Simulation summary

formula	space group	case	functional	remark	theoretical widest gap near the Fermi level [eV]	theoretical gap between filled and empty levels [eV]	lab value
SnSi7Ge8	Pmm2	neutral Si(Ge) center (site 3 of 6), 32-atom simulation cell	PBEsol	-	0.223	0.223	-
Ba2CrNbO6	Fm-3m	Sc(Cr) center, 1/4 substitution	PBEsol	not the ground state	0.669	0.669	-
BeCdSe2	P-4m2	neutral Va(Se) center, 32-atom simulation cell	PBEsol	-	1.769	1.769	-
wurtzite ZnTe	-	-	HSE06	-	2.186	2.186	ZnTe (P63mc): band gap 2.3 eV (nanostructure, micro-photoluminescence of single nanowires at room temperature)